DFT results

Calculations on AlGa3Se4 (space group P3m1) with PBE+D3(BJ) yield an atomic volume of 25 Å³ per atom.
With SevenNet-0 (machine-learned potential), we obtain for rock-salt TaC (space group Fm-3m) an atomic volume of 11 Å³ per atom. In experiments on TaC (Fm-3m), the volume is 11.04 Å³/atom (diffraction).
Calculations on GaAlAs2 (space group Pmn2_1, no. 31) with r²SCAN yield an atomic volume of 23 Å³ per atom.
Calculations on InGa3O6 (space group R3) with r²SCAN yield an atomic volume of 10 Å³ per atom.
With revPBE, we obtain for cubic BaSnO3 (space group Pm-3m) an atomic volume of 15 Å³ per atom. As measured, it has a volume of 13.87 Å³/atom (diffraction).
With rev-vdW-DF2, we obtain for wurtzite-derived Zn3WN4 an atomic volume of 12 Å³ per atom.
With rigid-ion Morse (force field), we obtain for low quartz (SiO2) an atomic volume of 13 Å³ per atom. Measurements on it find a volume of 12.55 Å³/atom (diffraction).
With GGA-PBE, we obtain for PdPtF6 (space group R-3, no. 148) an atomic volume of 14 Å³ per atom. Experiment gives it a volume of 13.11 Å³/atom (diffraction).